We ran r²SCAN+rVV10 on NaCl-type zirconium monoarsenide and found that its average volume per atom is 20.2 A^3/atom. Measurements on ZrAs (P63/mmc) find a volume of 20.16 Å³/atom (diffraction).
We ran DFT (PBE) on rhombohedral Tl<sub>3</sub>SbTe<sub>3</sub> (space group No. 160) (+3% shear deformation between [1-100] and [0001]) and found that its average distance from each atom to its closest neighbor is 3.063 Å, its shortest Sb–neighbor distance in the first coordination shell is 2.831 Å and its d<sub>max</sub> from Sb to its first coordination shell is 2.834 Å.
When hexagonal MoWS<sub>4</sub> (space group No. 187) is calculated with PBEsol+SOC, the hole effective mass (harmonic mean over directions) is 0.671 m_0.
When ilmenite-type zinc metastannate (+1% (0001) biaxial strain) is calculated with DFT (PBEsol), the lattice constant a is 5.369 Å, the lattice parameter c is 13.91 Å, the calculated density is 6.659 g/cm³, the average distance from each atom to its closest neighbor is 2.042 Å, the shortest Zn–neighbor distance in the first coordination shell is 2.037 Å and the d<sub>max</sub> from Zn to its first coordination shell is 2.303 Å. When unstrained ZnSnO3 (R-3) is measured, a = 5.284, c = 14.091 Å (powder, X-ray diffraction).
We ran DFT (PBEsol) on LiBGeO4 (space group I-4) (-1.2% biaxial strain in the (001) plane) and found that its frequency of the lowest Γ-point optical mode (negative values denote imaginary frequencies) is 230.8 1/cm.
We ran DFT (PBE) on cubic calcium fluoride (-1% (111) biaxial strain) and found that its electron effective mass m* is 0.56 m_0.
We ran DFT (PBE) on tetragonal YOCl (space group P4/nmm) (+1.5% biaxial strain in the (110) plane) and found that its relative change in the (110) interplanar spacing is -0.835 %.
When trigonal SnGaSrH (space group No. 156) is calculated with MACE-MPA-0 (machine-learned potential), the formation energy per atom is -0.49 eV atom⁻¹.
We ran DFT (PBEsol) on rhombohedral Li<sub>2</sub>Na<sub>2</sub>OSe (space group No. 160) and found that its electron effective mass m* is 0.31 m_0.
When c-boron nitride (+3% biaxial strain parallel to (111), zero out-of-plane strain) is calculated with GFN1-xTB (tight binding), the theoretical minimum vertical band gap is 8.948 eV. Experiment gives BN (hexagonal (h-BN), P63/mmc) a smallest direct gap of 6.45 eV (film, doped, 300 K, photocurrent excitation spectroscopy).
When gallium nitride is calculated with B3PW91, the theoretical minimum vertical band gap is 3.154 eV. As measured, GaN (P63mc) has a band gap of 3.44 eV (2H, direct).
We ran PBE+D3(BJ) on InF3 (space group R-3c) and found that its electron effective mass m* is 0.50 m_0.